First-principles data

[HSE06] MgAl₄As₄Se in R3m: calculated Eg (direct) = 2.446 eV
[PBEsol] Mg3PBrI2 in Pm: lowest optical phonon frequency at Γ (imaginary shown as negative) = 27.01 1/cm, ⟨ε∞⟩ = 4.290, long-wavelength refractive index n∞ averaged over polarisation directions = 2.071
[HSE06] TiTa2Ru in F-43m, at 9 GPa (remark: without LO-TO splitting): top zone-centre optical mode = 268 1/cm
[LDA] ordered K₀.₂Na₀.₈Cl in R-3m: ΔEf = -2.04 eV atom⁻¹
[PET-OMat-S (machine-learned potential)] Co4AlInGaGe in Pmm2: shear sound speed (polycrystalline) = 2.476 km/s, Debye characteristic temperature from elastic data = 353.2 K
[HSE06] PdTe₅ in Cmmm, at 1.5 GPa (remark: doubtful): DOS within ~0.2 eV of EF = 0.278 states/eV per atom
[rVV10] ZrS₂ in P6₃mc (remark: without LO-TO splitting): top zone-centre optical mode = 332 1/cm; vs lab value: ZrS2 (1T trigonal (phase I), P-3m1): highest zone-centre phonon 332.7 cm⁻¹ (powder, Raman scattering)
[HSE06] Y₆WO₁₂ in R-3, [0001] axis strained by +2.4%, remaining dimensions unchanged: calculated bandgap energy = 4.76 eV
[PET-MAD-S 1.6 (machine-learned potential)] IrRhIn₂ in Fm-3m (remark: without LO-TO splitting): top zone-centre optical mode = 171 1/cm
[PET-OMAD-S+D3(BJ) (machine-learned potential)] Ga₅Al₂P₃Sb₄ in R3m, at 4.5 GPa: lowest optical phonon frequency at Γ (imaginary shown as negative) = 22.58 1/cm
[HSE06] InAlAsSb in R3m: calculated bandgap energy = 0.34 eV
[r2SCAN+D3(BJ)] IrSF in P3m1, at 2 GPa (remark: without LO-TO splitting): top zone-centre optical mode = 479 1/cm
[HISS] Ta3Mo in Immm: DOS within ~0.2 eV of EF = 0.709 states/eV per atom, mean Fermi velocity ⟨vF⟩ = 5.886 10⁵ m/s
[HSE06] Ta3In in P63/mmc: ΔEf = 0.12 eV atom⁻¹
[LDA] Al5Y in P4/mmm: calculated bandgap energy = 0.00 eV
[PBEsol] SnHfSiGeO₇ in P1, uniaxial strain ∥ [001]: -1.2%: lowest optical phonon frequency at Γ (imaginary shown as negative) = 64.14 1/cm, ⟨ε∞⟩ = 4.322, long-wavelength refractive index n∞ averaged over polarisation directions = 2.079